Computed values

* ScNaO2 (space group I4_1/amd): DFT (r2SCAN) enthalpy of formation -3.04 eV per atom
* ThNi2B2C (space group I4/mmm): DFT (r2SCAN) enthalpy of formation -0.51 eV per atom
* AuBa2O2I (space group I4/mmm): r2SCAN+rVV10 enthalpy of formation -2.07 eV per atom
* Ta2PdSe6 (space group C2/m): r2SCAN+rVV10 enthalpy of formation -0.79 eV per atom
* InBaSiH (space group R-3m): r2SCAN+rVV10 enthalpy of formation -0.44 eV per atom
* Ba5B3CN5 (space group I4mm): DFT (r2SCAN) enthalpy of formation -0.98 eV per atom
* RbAl(SeO4)2 (space group P-3): DFT (r2SCAN) enthalpy of formation -1.50 eV per atom
* Zr2Hf (space group C2/m): DFT (r2SCAN) enthalpy of formation -0.01 eV per atom
* InZnCu3Sc (space group R3m): DFT (r2SCAN) enthalpy of formation -0.26 eV per atom
* Li3MgAlTe2Se2 (space group Pnma): r2SCAN+rVV10 enthalpy of formation -1.13 eV per atom
* KVTeO5 (space group P21/c), no spin: DFT (r2SCAN) enthalpy of formation -1.97 eV per atom
* SiB2O5 (space group P-42_1m): DFT-PBEsol enthalpy of formation -2.50 eV per atom
* protoenstatite (magnesium metasilicate): DFT (r2SCAN) enthalpy of formation -3.06 eV per atom [experiment: formation enthalpy -3086.2 kJ/mol for Mg2Si2O6, or -3.1986 eV/atom (protoenstatite, 298 K)]
* Lu2CaSe4 (space group R-3m): HSE06+D3 enthalpy of formation -2.10 eV per atom
* 2H-tantalum disulfide: rev-vdW-DF2 enthalpy of formation -1.13 eV per atom [experiment: formation enthalpy -354 kJ/mol (powder, Kubaschewski's thermochemical tables)]
* BiIO6 (space group R3): optB86b-vdW enthalpy of formation -0.39 eV per atom
* zirconium(IV) nitride (Zr3N4) (space group C2/m): DFT (r2SCAN) enthalpy of formation -1.79 eV per atom
* BeRh2Te (space group P4/nmm): DFT-PBE enthalpy of formation -0.43 eV per atom
* Nb9Sc (space group P4/mmm): DFT-PBE enthalpy of formation 0.05 eV per atom
* PdNaSb (space group F-43m): DFT (r2SCAN) enthalpy of formation -0.36 eV per atom
* PtEr2 (space group Fm-3m): DFT (r2SCAN) enthalpy of formation -1.01 eV per atom
* GaBe2CuTe4 (space group I-42m): HSE06+D3 enthalpy of formation -0.38 eV per atom
* HgK2SiO4 (space group C2): DFT (LDA) enthalpy of formation -2.08 eV per atom
* CsSbO2 (space group C2/c): r2SCAN+rVV10 enthalpy of formation -1.68 eV per atom
* Ru6NaP4 (space group P-6m2): DFT (r2SCAN) enthalpy of formation -0.54 eV per atom
* NaSbF6 (space group Fm-3m): DFT (r2SCAN) enthalpy of formation -2.73 eV per atom [experiment: formation enthalpy -2.669 eV/atom (298 K)]
* lithium hexafluoroplumbate (Li2PbF6) (space group P-31m): r2SCAN+rVV10 enthalpy of formation -2.56 eV per atom
* Y2PBr2 (space group R-3m): vdW-DF3-opt2 enthalpy of formation -1.86 eV per atom
* FeMnSr2O6 (space group P4/mmm): r2SCAN+U enthalpy of formation -2.37 eV per atom
* Th2CN (space group I4_1/amd): DFT-PBE enthalpy of formation -0.93 eV per atom
* cubic dizirconium carbide (space group Fd-3m): DFT (r2SCAN) enthalpy of formation -0.74 eV per atom
* TaTiS4 (space group Cm): r2SCAN+rVV10 enthalpy of formation -1.27 eV per atom